bct Sn (space group I4/mmm) (+1.2% (110) biaxial strain) was studied in DFT (PBEsol), where its theoretical band gap equals 0.0 eV. When unstrained Sn (Fd-3m) is measured, the band gap is 0 eV (at an unstated temperature).

Within DFT (PBEsol), orthorhombic TaCuBr<sub>2</sub>F (space group Pmmm) (remark: doubtful: the cells may be in different spin or electronic states, so their differences needn't come from the stated change) is found to have a theoretical band gap of 0.0 eV.

trigonal MgGeN<sub>2</sub> (space group P3m1) was studied in vdW-DF-C09, where its theoretical band gap equals 0.0 eV. When MgGeN2 (Pna21) is measured, the band gap is 4.28 eV (film, optical transmittance).

Within HSE03, As2Se5 (space group Fdd2) is found to have a theoretical band gap of 2.1 eV.

Within GW (G0W0@PBE), wurtzite MgSe is found to have a theoretical band gap of 4.0 eV. As measured, MgSe (zinc blende, F-43m) has a band gap of 4.05 eV (300 K).

Within HSE06 hybrid DFT, orthorhombic TiSiO<sub>4</sub> (space group Cmmm) (under uniaxial strain of +1.6% in the [100] direction) is found to have a theoretical band gap of 2.7 eV.

Within DFT (PBEsol), Hf3ZrSe8 (space group C2/m) (-2.4% biaxial strain in the (100) plane, other dimensions held) is found to have a theoretical band gap of 0.0 eV.

Within GW (G0W0@PBE), rhombohedral BaTiO<sub>3</sub> (space group R3m) is found to have a theoretical band gap of 4.3 eV. When BaTiO3 (P4mm) is measured, the band gap is 3.3 eV (n-type).

Tl6BiSbO6 (space group Cm) was studied in r2SCAN meta-GGA, where its theoretical band gap equals 1.6 eV.

Ca2Mg4AsBi3 (space group Cm) was studied in DFT (PBEsol), where its theoretical band gap equals 0.4 eV.

Within r2SCAN+rVV10, orthorhombic SrSnS<sub>3</sub> (space group Pnma) is found to have a theoretical band gap of 1.0 eV.

orthorhombic Li<sub>12</sub>Au<sub>4</sub>SO<sub>11</sub> (space group Amm2) was studied in PBE0@PBE, where its theoretical band gap equals 3.6 eV.

Within DFT (PBE), rhombohedral NbReS<sub>2</sub>Se<sub>2</sub> (space group R3m) (+3% (0001) biaxial strain) is found to have a theoretical band gap of 0.0 eV.

Cu3HgC (space group Pm-3m) (-2.4% biaxial strain in the (001) plane) was studied in DFT (PBEsol), where its theoretical band gap equals 0.0 eV.

Within r2SCAN meta-GGA, trigonal WSiGe (space group P3<sub>2</sub>12) (remark: doubtful: the gap is so narrow that the bands may be crossed or inverted) is found to have a theoretical band gap of 0.0 eV.

rutile-type VF<sub>2</sub> was studied in DFT (PBEsol), where its theoretical band gap equals 0.6 eV.